Calculated properties

r2SCAN+rVV10 predicts that trigonal ordered Hg0.5Cd0.5S (P3m1) has a shear modulus of 14 GPa and a Young's modulus of 40 GPa.
r2SCAN+rVV10 predicts that KBa2As5 (Cmc21) has a shear modulus of 17 GPa and a Young's modulus of 44 GPa.
r2SCAN+rVV10 gives α-cristobalite SiO2 (P41212) a shear modulus of 42 GPa and a Young's modulus of 71 GPa. Experiment gives it a shear modulus of 39.1 GPa (single crystal, Brillouin scattering) and a Young's modulus of 65.2 GPa (Hill average of Brillouin-scattering elastic constants).
r2SCAN+rVV10 predicts that tetragonal Ge1 In4 Te4 (I-4) has a shear modulus of 17 GPa and a Young's modulus of 44 GPa.
r2SCAN+rVV10 gives rhombohedral Br4 O1 Rb6 (R-3c) a shear modulus of 9 GPa and a Young's modulus of 22 GPa.
r2SCAN+rVV10 gives monoclinic Ga1 Os2 Th2 (C2/c) a shear modulus of 40 GPa and a Young's modulus of 110 GPa.
r2SCAN+rVV10 predicts that trigonal As1 Te2 Th2 (P-3m1) has a shear modulus of 16 GPa and a Young's modulus of 41 GPa.
PBEsol gives rhombohedral C2 Ta2 V1 (R-3m) a shear modulus of 170 GPa and a Young's modulus of 422 GPa.
r²SCAN predicts that orthorhombic Cr5 Ga1 (Cmmm) has a shear modulus of 114 GPa and a Young's modulus of 255 GPa.
r2SCAN+rVV10 predicts that hexagonal In1 Nb1 S2 (P-6m2) has a shear modulus of 35 GPa and a Young's modulus of 87 GPa.
r2SCAN+rVV10 predicts that Ag2CdZn3Ga2S8 (P1) has a shear modulus of 25 GPa and a Young's modulus of 66 GPa.
r²SCAN predicts that tetragonal Ce1 Cu1 Ge2 Ni1 (P4/nmm) has a shear modulus of 61 GPa and a Young's modulus of 154 GPa.
r2SCAN+rVV10 gives trigonal Cd1 Mg5 S6 (P31m) a shear modulus of 20 GPa and a Young's modulus of 53 GPa.
r²SCAN gives tetragonal Ca1 Cs1 Fe4 P4 (P4/mmm) a shear modulus of 44 GPa and a Young's modulus of 104 GPa.
r2SCAN+rVV10 predicts that CuSc5Se4 (I4/m) has a shear modulus of 52 GPa and a Young's modulus of 130 GPa.
r²SCAN gives cubic Ac1 Ca1 Hg2 (Fm-3m) a shear modulus of 19 GPa and a Young's modulus of 50 GPa.
r²SCAN gives monoclinic Gd2 Mg1 O6 Pt1 (P21/c) a shear modulus of 76 GPa and a Young's modulus of 200 GPa.
r²SCAN gives Mg8Hg3PdS12 (P1) a shear modulus of 17 GPa and a Young's modulus of 48 GPa.
r²SCAN gives monoclinic Al1 F5 Sr1 (P21/c) a shear modulus of 36 GPa and a Young's modulus of 92 GPa.
r2SCAN+rVV10 gives CsCl-type HfRu a shear modulus of 112 GPa and a Young's modulus of 286 GPa.
r2SCAN+rVV10 gives rhombohedral C1 N2 Pb1 (R-3m) a shear modulus of 16 GPa and a Young's modulus of 44 GPa.
r²SCAN gives thortveitite-type Cd2As2O7 (C2/m) a shear modulus of 36 GPa and a Young's modulus of 96 GPa.
r²SCAN gives hexagonal C3 Hf4 In1 (P63/mmc) a shear modulus of 132 GPa and a Young's modulus of 316 GPa.
r²SCAN gives trigonal O6 Pt1 Sr1 Te1 (P312) a shear modulus of 48 GPa and a Young's modulus of 125 GPa.
r2SCAN+U predicts that FeTi2O5 (C2/c) has a shear modulus of 68 GPa and a Young's modulus of 181 GPa.
r²SCAN gives Cs2Zr(BO3)2 (R-3m) a shear modulus of 34 GPa and a Young's modulus of 81 GPa.
r2SCAN+rVV10 predicts that CuSn2Sb3 (Cc) has a shear modulus of 24 GPa and a Young's modulus of 63 GPa.
r²SCAN gives rhombohedral Ag17 As1 Pt9 (R3m) a shear modulus of 40 GPa and a Young's modulus of 109 GPa.
r²SCAN gives orthorhombic Ge1 Li4 O4 (Cmcm) a shear modulus of 54 GPa and a Young's modulus of 135 GPa.
r²SCAN predicts that monoclinic Nb2 O8 Ti1 Zn1 (C2/c) has a shear modulus of 71 GPa and a Young's modulus of 188 GPa.
r²SCAN predicts that orthorhombic Cu3 Li1 Si1 (Cmcm) has a shear modulus of 51 GPa and a Young's modulus of 135 GPa.
r²SCAN gives orthorhombic Nb1 Pt1 (Pmma) a shear modulus of 106 GPa and a Young's modulus of 276 GPa.